1T-tin(IV) sulfide, (0001)-plane biaxial strain: -2%; PBE+rVV10L; cell volume per atom: 23.1 Å^3/atom
diamond-cubic Ge in Fd-3m, -1.5% biaxial strain in the (001) plane; PW91; cell volume per atom: 23.4 Å^3/atom [observed: unstrained Ge (Fd-3m): volume = 22.63 Å³/atom (298 K, diffraction)]
rhombohedral yttrium oxyfluoride in R-3m; PET-OMat-S (machine-learned potential); cell volume per atom: 13.4 Å^3/atom [observed: volume = 13.10 Å³/atom (diffraction)]
cubic niobium monocarbide; DFT (PBE); cell volume per atom: 11.3 Å^3/atom [observed: volume = 11.16 Å³/atom (diffraction)]
CaMg2As2 in P-3m1; WC; cell volume per atom: 23.1 Å^3/atom [observed: volume = 23.26 Å³/atom (diffraction)]
w-boron nitride in P6_3mc; DFT (PBE); cell volume per atom: 6.0 Å^3/atom [observed: BN (F-43m): volume = 5.91 Å³/atom (diffraction)]
half-Heusler TaCoSn in F-43m; PET-OMat-S (machine-learned potential); cell volume per atom: 17.7 Å^3/atom
fluorite-type LaH2 in Fm-3m, -0.5% biaxial strain in the (001) plane; DFT (PBE); cell volume per atom: 15.0 Å^3/atom [observed: unstrained LaH2 (Fm-3m): volume = 15.17 Å³/atom (diffraction)]
TaTiRh6 in Fm-3m; DFT-LDA; cell volume per atom: 13.7 Å^3/atom
Mg3NF3 in Pm-3m, -1.2% biaxial strain in the (111) plane; PET-OMAD-S (machine-learned potential); cell volume per atom: 10.5 Å^3/atom [observed: unstrained Mg3NF3 (Pm-3m): volume = 10.71 Å³/atom (diffraction)]
indium in I4/mmm, 2 GPa; DFT (PBEsol); cell volume per atom: 24.6 Å^3/atom [observed: In (I4/mmm) at ambient pressure: volume = 26.02 Å³/atom (diffraction)]
elemental silver, 3 GPa; DFT (PBEsol); cell volume per atom: 16.3 Å^3/atom [observed: Ag (Fm-3m) at ambient pressure: volume = 17.06 Å³/atom (diffraction)]
CuAg3Br4 in Pm-3m; DFT (r2SCAN); cell volume per atom: 23.1 Å^3/atom
Sb4C3 in R-3m; DFT (PBEsol); cell volume per atom: 18.3 Å^3/atom
wurtzite silicon carbide; DFT (r2SCAN); cell volume per atom: 10.3 Å^3/atom [observed: volume = 10.34 Å³/atom (diffraction)]
epsilon-hafnium dihydride in I4/mmm; SevenNet-l3i5 (machine-learned potential); cell volume per atom: 8.7 Å^3/atom [observed: volume = 8.77 Å³/atom (diffraction)]
Na2LiF3 in Immm; PET-MAD-S 1.6+D3(BJ) (machine-learned potential); cell volume per atom: 10.6 Å^3/atom
Rb4I3F in Pm-3m; PET-OMAD-S (machine-learned potential); cell volume per atom: 44.2 Å^3/atom
ordered Sc0.5Ga0.5N in P-4m2; PET-OMat-S (machine-learned potential); cell volume per atom: 13.2 Å^3/atom
indium(III) phosphide, -0.75% strain applied along the [001] axis; GFN1-xTB (tight binding); cell volume per atom: 26.6 Å^3/atom [observed: unstrained InP (F-43m): volume = 25.27 Å³/atom (diffraction)]
InAlN2 in R3m, +3% biaxial strain in the (0001) plane; PET-OMAD-S+D3(BJ) (machine-learned potential); cell volume per atom: 13.2 Å^3/atom
gamma-titanium aluminide, 8 GPa; vdW-DF-cx; cell volume per atom: 15.0 Å^3/atom
alpha-titanium in P6_3/mmc; SCAN; cell volume per atom: 17.1 Å^3/atom [observed: volume = 17.66 Å³/atom (diffraction)]
LiBaAs in P6_3/mmc; MS2; cell volume per atom: 26.9 Å^3/atom
anti-CdCl2-type caesium oxide in R-3m, 1.5 GPa; DFT (PBEsol); cell volume per atom: 29.7 Å^3/atom [observed: Cs2O (R-3m) at ambient pressure: volume = 33.10 Å³/atom (diffraction)]
ordered Mg0.5Cd0.5Se in P3m1; PET-MAD-S 1.6 (machine-learned potential); cell volume per atom: 27.5 Å^3/atom
YGaN2 in P3m1; PET-OMat-S (machine-learned potential); cell volume per atom: 15.2 Å^3/atom
LaSc3As4 in Pm-3m; DFT-LDA; cell volume per atom: 21.7 Å^3/atom
zinc-blende GaSb in F-43m, +1% uniaxial strain along [001]; r2SCAN+rVV10; cell volume per atom: 28.6 Å^3/atom
wurtzite zinc sulphide in P6_3mc, (0001)-plane biaxial strain: +2%; Stillinger-Weber (force field); cell volume per atom: 20.1 Å^3/atom [observed: unstrained ZnS (P63mc): volume = 19.81 Å³/atom (diffraction)]
Nb2VN3 in P-6m2; PET-OMat-S (machine-learned potential); cell volume per atom: 10.3 Å^3/atom
T2-MgAl2C2, (11-20)-plane biaxial strain: +0.8%; PBE+D3(BJ); cell volume per atom: 11.4 Å^3/atom [observed: unstrained MgAl2C2 (P-3m1): volume = 11.49 Å³/atom (298 K, diffraction)]